Simulation summary

1. CaBi2Te4 in R-3m, rhombohedral, start: r²SCAN: G0W0 from r²SCAN minimum direct gap from r²SCAN-based G₀W₀ 1.36 eV, Eg,dir − Eg (G0W0 on r2SCAN) 0.00 eV
2. YCu2 in Imma: first-order quasi-harmonic phonons in HSE06 (with r²SCAN's k-mesh correction) HSE06 volume at 300 K including vibrational effects 18.52 Å³/atom, fraction of the positive contribution to thermal expansion canceled by modes with negative Grüneisen parameters at 300 K (HSE06) 0.00 %; vs lab value: volume = 18.07 Å³/atom (diffraction)
3. Li2PbO3 in C2/c, monoclinic: HSE06 hybrid DFT heat of formation -1.41 eV atom⁻¹
4. Sr2Sc2Ge2O in I4/mmm, tetragonal: r2SCAN meta-GGA (remark: without scattering by electrons; metallic, and in good metals electrons carry most of the heat; the lattice part leaves out scattering by electrons, so may be too high) lattice thermal conductivity κa at 300 K from r2SCAN BTE calculations 8.42 W/m-K, BTE-calculated b-direction phonon thermal conductivity κph at 300 K in r2SCAN 8.42 W/m-K, lattice thermal conductivity along the c axis at 300 K (BTE, r2SCAN) 2.60 W/m-K, κL (avg., isotopically pure, 300 K, r2SCAN-BTE) 6.61 W/m-K, phonon thermal conductivity κph in the direction where it is highest, from the Boltzmann equation with r2SCAN at 300 K 8.42 W/m-K
5. YUB8 in Cmmm, orthorhombic: r2SCAN meta-GGA volume per atom 10.1 Å³/atom
6. Mg2NF in I4_1/amd, tetragonal, (101) slab: r²SCAN+rVV10 specific surface energy 1.21 J/m^2
7. Ti2ZnIn in P4/mmm, tetragonal: Meep, on r²SCAN WGP extinction ratio at 248 nm 36.2 dB, wire-grid polarizer transmittance at 248 nm 44 %
8. Na2Ga5Ge3 in P-4m2, tetragonal: Meep, on r²SCAN WGP extinction ratio at 193 nm 7.0 dB, wire-grid polarizer transmittance at 193 nm 27 %
9. O'3-NaNiO2: r²SCAN+U heat of formation -1.36 eV atom⁻¹
10. Sc2Ni2In in P4/mbm: r2SCAN meta-GGA signed spin polarisation of the current (majority +, minority −) 0.00 %, minimum plasma frequency over all directions 2.64 eV, maximum directional plasma frequency ωp,max 4.42 eV, ρ × λ 18.7 10⁻¹⁶ Ω m², ρ0λ along the optimal transport axis 12.0 10⁻¹⁶ Ω m², resistivity–mean free path product along the least favorable axis 25.9 10⁻¹⁶ Ω m²
11. Rb3Se2S in P-62m, hexagonal, (11-20) slab: r2SCAN meta-GGA specific surface energy 0.22 J/m^2
12. Zr3PbN in Cmcm, (130) surface: r2SCAN meta-GGA specific surface energy 1.33 J/m^2
13. Ca2Zn5Ge in P2_1/m, monoclinic: phonons alone in r²SCAN, at 300 K electron λ_mfp (300 K, r2SCAN) 7.5 nm
14. KTmS2 in R-3m, rhombohedral: r²SCAN+rVV10 volume per atom 24.6 Å³/atom; vs lab value: volume = 24.92 Å³/atom (293 K, diffraction)
15. In2BiTe in R-3m, rhombohedral: Meep, on r²SCAN+rVV10 dense-line contrast of the mask 93.8 %, mask ΔBF between two pitches 12.0 nm
16. NaLiTe in Pnma: HSE06 hybrid DFT 300 K lattice thermal conductivity (LTC) along a from the Peierls–Boltzmann equation using HSE06 1.90 W/m-K, lattice thermal conductivity along the b axis at 300 K from the Boltzmann transport equation with HSE06 2.07 W/m-K, κL,c (300 K, BTE, HSE06) 1.84 W/m-K, Λ at κ_cum/κL = 0.5 (HSE06 phonon BTE, 300 K) 13.4 nm, average isotopically pure lattice thermal conductivity at 300 K (BTE, HSE06) 1.98 W/m-K, Γ_4ph/Γ_total of heat-carrying modes (300 K, BTE, HSE06) 12.0 %